DFT results

trigonal CaBe2As2 in P-3m1, #164, under uniaxial strain of -2% in the [0001] direction by DFT-PBEsol (remark: without LO-TO splitting) → highest zone-center phonon 481 cm-1
cubic Sn5C3 in P-43m, #215 by PET-OMat-S (machine-learned potential) (remark: without LO-TO splitting) → highest zone-center phonon 459 cm-1
hexagonal LiRuN in P63mc, #186, (0001) biaxial strain, ε = +1.6% by SevenNet-0 (machine-learned potential) (remark: without LO-TO splitting) → highest zone-center phonon 414 cm-1
cubic TiSi3Ge4 in P-43m, #215 by DFT (LDA) (remark: without LO-TO splitting) → highest zone-center phonon 371 cm-1
orthorhombic FeCoF4 in Cmmm, #65, under uniaxial strain of -1.6% in the [010] direction by DFT-PBE (remark: without LO-TO splitting) → highest zone-center phonon 445 cm-1
nitratine (NaNO3) in R-3c, at 2 GPa by DFT (LDA) (remark: without LO-TO splitting) → highest zone-center phonon 1450 cm-1 [observed: NaNO3 (R-3c): highest zone-centre phonon 1384 cm⁻¹ (powder, film, micro-Raman)]
trigonal IrCo2 in P-3m1, #164 by SevenNet-l3i5 (machine-learned potential) (remark: without LO-TO splitting) → highest zone-center phonon 377 cm-1
orthorhombic lithium magnesium nitride, (100) biaxial strain, ε = -3% by DFT-PBEsol (remark: without LO-TO splitting) → highest zone-center phonon 652 cm-1
monoclinic InGa2AlSe6 in Cm, #8 by SevenNet-0 (machine-learned potential) (remark: doubtful: it relaxed to a cell whose proportions differ from the given one's by over 8%; without LO-TO splitting) → highest zone-center phonon 377 cm-1
Al2PAs in R3m by PET-OMAD-S (machine-learned potential) (remark: without LO-TO splitting) → highest zone-center phonon 412 cm-1
CoNiSi2 in P4/mmm, -3.6% biaxial strain in the (100) plane by DFT-PBE (remark: without LO-TO splitting) → highest zone-center phonon 386 cm-1
PtNiSi in F-43m by DFT-PBEsol (remark: without LO-TO splitting) → highest zone-center phonon 280 cm-1
Na3As-type sodium antimonide by optB88-vdW (remark: without LO-TO splitting) → highest zone-center phonon 200 cm-1
CuGaS2 in R-3m by DFT (LDA) (remark: without LO-TO splitting) → highest zone-center phonon 289 cm-1 [observed: CuGaS2 (chalcopyrite, I-42d): highest zone-centre phonon 372 cm⁻¹ (Raman spectroscopy)]
tetragonal KLaSn2O6 in P4/mmm, #123 by PBEsol+U (remark: without LO-TO splitting) → highest zone-center phonon 732 cm-1
ReSeTe, freestanding sheet, cell parameters taken from WSeTe by SevenNet-l3i5 (machine-learned potential) (remark: doubtful: it relaxed to a cell whose proportions differ from the given one's by over 8%; without LO-TO splitting) → highest zone-center phonon 263 cm-1
rock-salt PbTe in Fm-3m by DFT-PBEsol (remark: without LO-TO splitting) → highest zone-center phonon 46 cm-1 [observed: highest zone-centre phonon 18 cm⁻¹ (rock salt, 5 K, optical spectroscopy)]
tetragonal YGa2InN4 in I-4m2, #119 by MACE-MPA-0 (machine-learned potential) (remark: without LO-TO splitting) → highest zone-center phonon 584 cm-1
rhombohedral Li2CdSnSi2 in R3m, #160 by MACE-MPA-0 (machine-learned potential) (remark: without LO-TO splitting) → highest zone-center phonon 337 cm-1
rhombohedral Lu2Y in R-3m, #166 by PET-MAD-S 1.6 (machine-learned potential) (remark: without LO-TO splitting) → highest zone-center phonon 109 cm-1
monoclinic Ga2Al2N3Sb in Pm, #6 by PET-MAD-S 1.6 (machine-learned potential) (remark: without LO-TO splitting) → highest zone-center phonon 800 cm-1
orthorhombic Ag5NiSn2 in Pmm2, #25 by PET-OMat-S (machine-learned potential) (remark: without LO-TO splitting) → highest zone-center phonon 156 cm-1
Li2InAl in Fm-3m, on the lattice of Li2AgAl by DFT-PBE (remark: without LO-TO splitting) → highest zone-center phonon 395 cm-1
monoclinic Mo4S4SeTe3 in Pm, #6 by PET-OMat-S+D3(BJ) (machine-learned potential) (remark: without LO-TO splitting) → highest zone-center phonon 421 cm-1